[MACE-MPA-0 (machine-learned potential)] RuMoN2 (space group R-3m) (remark: without LO-TO splitting): highest zone-center phonon = 338 cm-1
[GGA-PBEsol] MnZn3Te2Se2 (space group Cmm2) (remark: not the ground state; doubtful): electron effective mass = 0.88 m_e
[LDA] NbMo2CrN4 (space group P3m1), P3m1 atomic arrangement with 14% mixed pairs: density of states within about 0.4 eV of the Fermi level = 0.561 states/eV per atom
[r2SCAN+D3(BJ)] C6H10N22O4 (space group P-1): volume = 9.9 Å³/atom [lab value: volume = 10.11 Å³/atom (173 K, diffraction)]